DFT results

According to SevenNet-0 (machine-learned potential), TaVCN (R-3m) has an elastic stiffness constant C<sub>44</sub> of 78.81 GPa, a Hill-averaged Poisson ratio of 0.387, an aggregate compressional wave velocity V<sub>P</sub> of 5.485 km/s, a shear sound speed (polycrystalline) of 2.355 km/s and a Debye temperature from elastic constants of 367.2 K.
At the TPSS level, TiNi<sub>4</sub>Al<sub>5</sub> (No. 123) ((001)-plane biaxial strain: -2%) shows a V/N of 12.5 Å³ per atom.
At the HSE06+D3 level, TeI4 (I41/amd) (-1.2% biaxial strain in the (001) plane) shows an ε<sub>⊥</sub> (normal to the (001) plane) of 0.763 %.
At the PET-OMat-S+D3(BJ) (machine-learned potential) level, La<sub>2</sub>SnBr<sub>2</sub> (No. 166) ((0001)-plane biaxial strain: +2%) shows a V/N of 35.5 Å³ per atom.
According to rSCAN, InGaNAs (No. 25) has a DOS near E<sub>F</sub> (about ±0.4 eV) of 0.057 states/eV per atom.
According to DFT (r2SCAN), Ba<sub>3</sub>ZnP<sub>2</sub>O (No. 123) (P = 4.5 GPa) has a V/N of 28.4 Å³ per atom.
According to PET-MAD-S 1.6 (machine-learned potential), Pb<sub>3</sub>GeSe<sub>4</sub> (No. 12) (remark: doubtful: it includes the strain energy of another functional's geometry) has an energy relative to the Pm ordering of -3.357 meV/atom.
According to WC, HfSnO<sub>4</sub> (No. 129) (remark: doubtful: it includes the strain energy of another functional's geometry) has a formation energy of -2.55 eV/atom.
At the DFT (r2SCAN) level, Ag<sub>2</sub>CuAlSe<sub>4</sub> (No. 82) (ε_[001] = +2.4%, uniaxial) shows a V/N of 23.8 Å³ per atom.
At the TM level, TaGeW2Si2 (Amm2) shows a DOS near E<sub>F</sub> (about ±0.2 eV) of 0.543 states/eV per atom.
At the B1WC level, In<sub>6</sub>AlAs<sub>2</sub>Sb<sub>5</sub> (No. 8) shows a computed band gap of 0.37 eV.
According to DFT (r2SCAN), Co<sub>2</sub>NiGa<sub>3</sub> (No. 123) ((001)-plane biaxial strain: -1%) has an ε<sub>⊥</sub> (normal to the (001) plane) of 1.734 %.
At the r²SCAN-L level, strontium metaborate (No. 66) shows a computed band gap of 5.18 eV.
At the DFT-PBEsol level, Cu2CoSnS4 (Fmm2) (-2% uniaxial strain along [010]) shows an a-axis length of 7.530 Å, a b-axis lattice constant of 7.409 Å, a c lattice constant of 10.61 Å, a density ρ of 4.859 g/cm³, an average distance from each atom to its closest neighbor of 2.247 Å and a shortest S nearest-neighbour distance of 2.200 Å. Experiment gives unstrained Cu2CoSnS4 (tetragonal, I-42m) a density of 4.577 g/cm³ (calculated from lattice parameters, X-ray).
At the MS2 level, CuAgSc<sub>2</sub>S<sub>3</sub>Te (No. 8) (cell parameters taken from CuAgAl<sub>2</sub>S<sub>3</sub>Te) shows an electron effective mass of 0.68 m0.
According to DFT (r2SCAN), CoAu3Ta4 (P-3m1) has a DOS near E<sub>F</sub> (about ±0.2 eV) of 0.619 states/eV per atom.
According to HSE06+D3, Rn (P63/mmc) has a B<sub>0</sub> of 2 GPa.
According to DFT (r2SCAN), Mn<sub>2</sub>IrN (No. 187) has an a-axis length of 2.652 Å, a c lattice constant of 6.596 Å, a density ρ of 13.07 g/cm³ and an average distance from each atom to its closest neighbor of 2.112 Å.
According to DFT-PBEsol, Fe<sub>5</sub>CoAl<sub>2</sub> (No. 55) has a formation energy of -0.19 eV/atom.
At the MACE-MPA-0 (machine-learned potential) level, HfZrGe<sub>2</sub>O<sub>8</sub> (No. 12) shows a V/N of 11.4 Å³ per atom.
At the MACE-MPA-0 (machine-learned potential) level, wurtzite-derived Mg<sub>2</sub>PN<sub>3</sub> ((100)-plane biaxial strain: -1.2%) shows a strain-induced change in total energy of 2.671 meV/atom and an average of the two in-plane principal stresses (tension taken as positive) of -3.227 GPa.
According to DFT-PBEsol, FeCoSi (No. 156) ((11-20)-plane biaxial strain: +2%) has an a-axis length of 3.945 Å, a c lattice constant of 4.909 Å, a density ρ of 7.301 g/cm³, an average distance from each atom to its closest neighbor of 2.357 Å, a shortest Co nearest-neighbour distance of 2.333 Å and a longest Co–X distance (X = first-shell neighbor) of 2.920 Å.
According to DFT-PBEsol, Na<sub>2</sub>Al<sub>2</sub>SeS<sub>3</sub> (No. 5) has a static ε<sub>r</sub> of 8.1.
According to HSE06+D3, Ga2TeS (R3m) (-3% uniaxial strain along [1-100], other dimensions held) (remark: doubtful) has a harmonic mean of the directional hole effective masses of 0.259 m0.
According to rev-vdW-DF2, AlGeS<sub>3</sub> (No. 162) (cell parameters taken from InGeS<sub>3</sub>) (remark: doubtful: a control may not isolate what it is meant to, or may not be quite as described) has an elastic stiffness constant C<sub>44</sub> of 4.23 GPa.
According to hybrid DFT (HSE06), beta-Mn2V2O7 (C2/m) (-1.6% biaxial strain in the (001) plane) has a longest Mn–X distance (X = first-shell neighbor) of 2.285 Å and an ε<sub>⊥</sub> (normal to the (001) plane) of 1.592 %.
According to B1WC, silicon phosphide (No. 160) has a computed band gap of 0.95 eV. Experiment gives SiP (Cmc21) a band gap of 1.71 eV.
According to hybrid DFT (HSE06), GdKSe2 (R-3m) has a formation energy of -1.95 eV/atom.
According to hybrid DFT (HSE06), AgCuBr<sub>6</sub> (No. 148) has a computed band gap of 0.00 eV.
According to r²SCAN+rVV10, MgZrPt<sub>4</sub>Ga<sub>2</sub> (No. 38) has a DOS near E<sub>F</sub> (about ±0.2 eV) of 0.328 states/eV per atom.
At the DFT-PBEsol level, Mn<sub>2</sub>PtIn<sub>3</sub> (No. 123) shows a V/N of 16.8 Å³ per atom.
According to PET-OMat-S+D3(BJ) (machine-learned potential), C2Cl4N3P (Cmcm) (+1.5% biaxial strain in the (010) plane) has a strain-induced change in total energy of 0.435 meV/atom and an average of the two in-plane principal stresses (tension taken as positive) of 0.219 GPa.